In3Ga3N4Sb2 [Cm] was studied in DFT (PBEsol), where its V/N equals 17.7 Å^3/atom. Within PET-OMat-S (machine-learned potential), GeBiSbTe4 [C2/m] (-1% (001) biaxial strain) is found to have a V/N of 31.1 Å^3/atom. Si3Ge3N8 [R3] (+1.5% uniaxial strain along [0001]) was studied in DFT (PBEsol), where its effective mass of electrons equals 0.34 mₑ. Within MACE-MPA-0+D3(BJ) (machine-learned potential), beta-indium(II) selenide [P63/mmc] (at 1.5 gigapascals) (remark: without LO-TO splitting) is found to have a highest phonon wavenumber at q = 0 (without LO–TO splitting) of 230 1/cm. In the lab, InSe (P63/mmc) at ambient pressure shows a highest zone-centre phonon of 227 cm⁻¹ (micro-Raman at room temperature). A 2D sheet of HfSn2Te3S2Se (biaxial strain ε∥ = +1%) was studied in DFT (PBE), where its density of electronic states g(E) within roughly 0.2 eV on either side of the Fermi level equals 0.231 states/eV per atom, its ΔE vs. the undeformed cell equals 1.831 meV/atom and its mean in-plane 2D stress (positive = tensile) equals 0.613 N/m. B2 AuZn [Pm-3m] was studied in DFT (PBEsol), where its lattice parameter along the a axis equals 3.129 Å, its ρ_calc equals 14.21 g/cc and its ⟨dNN⟩ equals 2.710 Å. Measurements on AuZn (Pm-3m) find a = 3.147 Å (diffraction). NiFe [P2/m] was studied in DFT (PBE), where its magnetic moment equals 1.63 μB per atom. Experimentally, NiFe (alloy, Fm-3m) has a saturation moment per atom of 1.64 μB (magnetic induction). Zn3As2S2Cl8 [C2/m] was studied in DFT (PBEsol), where its V/N equals 26.9 Å^3/atom. Within GW (G₀W₀@PBEsol), SiGe [P3m1] is found to have a calculated minimum vertical band gap of 1.435 eV. Within DFT (PBEsol), simple cubic elemental bismuth is found to have a K0 of 55 GPa. Measurements on Bi (I, R-3m) find a bulk modulus of 31.5 GPa. A sheet of InGaSe2 was studied in MACE-MPA-0+D3(BJ) (machine-learned potential), where its mean 2D Young's modulus equals 57.09 N/m. A sheet of ZrSSe (+3% biaxial strain in its plane) was studied in WC (remark: doubtful), where its IP equals 5.96 eV. Within MACE-MPA-0 (machine-learned potential), MgCu5O6 [Cm] (remark: without LO-TO splitting) is found to have a highest phonon wavenumber at q = 0 (without LO–TO splitting) of 527 1/cm. CoCu2Al [R3m] was studied in PET-OMat-S (machine-learned potential), where its Hill shear modulus equals 50.52 GPa, its aggregate Young's modulus Y (VRH) equals 134.8 GPa, its elastic stiffness c11 equals 213.3 GPa, its elastic stiffness c12 equals 100.7 GPa, its elastic stiffness c13 equals 84.53 GPa and its elastic stiffness c33 equals 251.9 GPa. Cs2InYBrCl5 [I4mm] was studied in PET-OMat-S (machine-learned potential), where its V/N equals 38.7 Å^3/atom. B20 cobalt monosilicide [P213] was studied in DFT (r2SCAN), where its V/N equals 10.5 Å^3/atom.